DFT results

Formula, Space group, Case, Method, Remark, Result, experimental value
ZrW2, Fd-3m, -, PW91+SOC, -, density of states within about 0.2 eV of the Fermi energy 0.540 states/eV per atom, -
Al4P3As, R3m, -3% uniaxial strain along [1-100], HSE, -, calculated smallest valence-to-conduction band gap at the same k-point 2.888 eV, -
Na2ZnSiO4 (sodium zinc orthosilicate), #7, under biaxial strain of +2.4% in the (001) plane, r²SCAN, -, strain-induced change in total energy 3.296 meV/atom; average in-plane stress (tensile positive) 1.952 GPa, -
NbPtNi, Imm2, -, r²SCAN, -, calculated E_gap 0.00 eV, -
HfMoN2 (hafnium molybdenum nitride), #187, -, rev-vdW-DF2, -, density of states within about 0.2 eV of the Fermi energy 0.428 states/eV per atom; Fermi-surface average of v_F 4.695 10⁵ m/s, -
Ga2Al2SbAs3, #115, -, SCAN, -, cell volume per atom 24.3 Å³/atom, -
zinc-blende gallium nitride, #216, uniaxial [111] strain of +3%, GFN1-xTB (tight binding), -, cell volume per atom 13.1 Å³/atom, unstrained GaN (P63mc): volume 11.52 Å³/atom (diffraction)
VW3Ge2Si6, #8, "(100)-plane biaxial strain: +2%, cell clamped out of plane", GGA-PBEsol, -, density of states within about 0.4 eV of the Fermi energy 0.271 states/eV per atom; strain-induced change in total energy 16.11 meV/atom; average in-plane stress (tensile positive) 9.200 GPa, -
As2S2Te, #109, in the Ga2S2Te lattice, r²SCAN, -, density of states within about 0.2 eV of the Fermi energy 0.361 states/eV per atom, -
Hg2ZnTe3 (mercury zinc telluride), #5, under biaxial strain of +1% in the (001) plane, LDA, doubtful, hole effective mass (harmonic mean over directions) 0.509 m_e, -
W2Mo2SeS7, Cm, +3% biaxial strain in the (100) plane, GFN1-xTB (tight binding), -, strain-induced change in total energy 19.36 meV/atom; average in-plane stress (tensile positive) 5.629 GPa, -
Zr3V3C4, P3m1, on the lattice of Zr3Ti3C4, optB88-vdW, -, net magnetic moment μ 0.18 μ_B/atom, -
SnSSe, #9, -, HSE, -, calculated smallest valence-to-conduction band gap at the same k-point 2.004 eV, -
AuInCl4, C2/m, -, B3LYP, -, calculated E_gap 2.19 eV, -
intermetallic RhCo, #221, -, PET-OMat-S (machine-learned potential), without LO-TO splitting, highest Γ-point phonon frequency 185 cm^-1, -
intermetallic MnPtPdNi5, #47, -, r²SCAN, -, density of states within about 0.2 eV of the Fermi energy 0.885 states/eV per atom; spin polarisation of the electronic states near the Fermi level -63.35 %; maximum local spin moment 3.757 Bohr magnetons, -
ordered Ta0.5Nb0.5N, #6, -, r²SCAN, -, formation energy per atom -1.38 eV/atom, -
Ge2Si, #12, under biaxial strain of +0.5% in the (001) plane, GFN1-xTB (tight binding), -, frequency of the lowest Γ-point optical mode (negative values denote imaginary frequencies) 71.69 cm^-1, -
Ti3Ta3Al2C4 (titanium tantalum aluminum carbide), #164, -, rSCAN, -, density of states within about 0.4 eV of the Fermi energy 0.294 states/eV per atom, -
Mg2SnO3 (magnesium tin oxide), #164, -, MACE-MPA-0 (machine-learned potential), -, formation energy per atom -2.11 eV/atom, -
MnFeAs (manganese iron arsenide), #129, uniaxial [110] strain of +1.5%, GGA-PBE, -, mean transverse strain ε_trans -0.270 %, -
TaAsCl, -, "sheet, +0.8% uniaxial strain along a shortest lattice vector", GGA-PBEsol, "doubtful: the cells may differ in a second way, such as a distortion that only some of them made, so their differences needn't come from the stated change", frequency of the lowest Γ-point optical mode (negative values denote imaginary frequencies) 95.56 cm^-1, -
Ru3IrO8 (ruthenium iridium oxide), #12, under biaxial strain of -0.75% in the (001) plane, GFN1-xTB (tight binding), -, strain-induced change in total energy 0.943 meV/atom; average in-plane stress (tensile positive) -1.813 GPa, -
H2CdO2, #164, uniaxial [0001] strain of -1%, r²SCAN+D3(BJ)-ATM, -, "frequency of the lowest Γ-point optical mode (negative values denote imaginary frequencies) 247.6 cm^-1; relative permittivity ε_r (electronic contribution, averaged over directions) 3.252; directionally averaged long-wavelength refractive index 1.803; birefringence (n_e − n_o) -0.158", "unstrained H2CdO2 (P-3m1): refractive index 1.802 (at 589 nm, middle principal value)"